DFT results

As measured, TiO2 (phase not stated) has an electron affinity of 4.8 eV (single crystal, (110) face, derived from measured work function minus bulk Fermi level depth, UPS and conductivity). Calculations on the (110) surface of TiO2(B) (C2/m) (10.7 Å film) with revPBE yield an electron affinity of 4.37 eV.
Calculations on an isolated sheet of Sc2Ge2S5 (P-3m1, trigonal) (2 layers thick) with HSE yield an electron affinity of 4.80 eV.
Calculations on monoclinic In2Ge2O7(110) (slab thickness = 10.5 Å) with LDA yield an electron affinity of 6.25 eV.
Calculations on GaAlO3(11-20) (R3c, rhombohedral) (slab thickness = 4.9 Å) with LDA yield an electron affinity of 5.10 eV.
As measured, Al2O3 (phase not stated) has an electron affinity of 1 eV. With RPBE, we obtain for Al2O3(11-20) (R-3, rhombohedral) (slab thickness = 4.8 Å) an electron affinity of 3.25 eV.
Calculations on an isolated sheet of Janus SnSSe (5 layers thick) with vdW-DF2 (remark: doubtful) yield an electron affinity of 6.05 eV.
With HSE06@PBE, we obtain for a (110) film of MgZnO2 (about 8 Å thick ({100} on the underlying cubic axes), with Sn for the outermost Zn) an electron affinity of 2.56 eV.
With HSE06@PBE, we obtain for GaAlN2(11-20) (R3m, rhombohedral) (slab thickness = 6.3 Å) an electron affinity of 3.47 eV.
With PW91, we obtain for Al2NP(11-20) (P3m1, trigonal) (slab thickness = 12.2 Å) an electron affinity of 4.04 eV.
Experimentally, the (100) surface of Ga2O3 (C2/m) has an electron affinity of 4 eV (single crystal, (100) face, photoemission spectroscopy). Calculations on beta-Ga2O3(100) (C2/m, monoclinic) (slab thickness = 11.9 Å) with HSE06@PBE yield an electron affinity of 4.37 eV.
Calculations on the (100) surface of ScBS3 (I-4m2) (3.4 Å film) with GGA-PBE yield an electron affinity of 4.52 eV.
Calculations on GeSnSSe(11-20) (R3m, rhombohedral) (slab thickness = 8.0 Å) with LDA yield an electron affinity of 4.11 eV.
Calculations on zinc-blende HfC(110) (F-43m, cubic) (slab thickness = 14.3 Å) with revTPSS yield an electron affinity of 2.86 eV.
With r²SCAN, we obtain for HgZnSeTe(11-20) (R3m, rhombohedral) (slab thickness = 8.6 Å) an electron affinity of 4.25 eV.
Calculations on the (110) surface of zinc-blende SnC (F-43m) (7.1 Å film, hydrogen-capped) with r²SCAN yield an electron affinity of 2.30 eV.
In the lab, the (110) surface of GaSb (F-43m) shows an electron affinity of 4.06 eV (single crystal, (110) face, photoelectric threshold minus gap). Calculations on GaSb(110) (slab thickness = 17.1 Å) with LDA yield an electron affinity of 4.29 eV.
Calculations on an isolated sheet of HSnPO3 (Cc, monoclinic) (2 layers thick) with TPSS yield an electron affinity of 2.16 eV.
With GGA-PBE, we obtain for ScIn2Al3N6(10-10) (P31m, trigonal) (slab thickness = 14.8 Å) an electron affinity of 3.64 eV.
Calculations on Li2CaSiO4(100) (I-42m, tetragonal) (slab thickness = 12.6 Å) with r²SCAN (remark: doubtful: the cell may not be fully relaxed) yield an electron affinity of 2.77 eV.
With HSE06@PBE, we obtain for LuYO3(11-20) (P3m1, trigonal) (slab thickness = 3.6 Å) an electron affinity of 1.73 eV.
With HSE06@PBE, we obtain for an isolated sheet of BiSbSeTe2 (R3m, rhombohedral) (2 layers thick) (remark: doubtful) an electron affinity of 4.24 eV.
With rev-vdW-DF2, we obtain for a sheet of CdMnCl4 (C2/m) (2 layers) an electron affinity of 4.70 eV.
With PBE0@PBE, we obtain for wurtzite SiGe(11-20) (P6_3mc, hexagonal) (9.9 Å slab, dangling bonds saturated with H) an electron affinity of 2.70 eV.
Calculations on a sheet of BiSb3Se3STe2 with HSEsol (remark: doubtful) yield an electron affinity of 4.95 eV.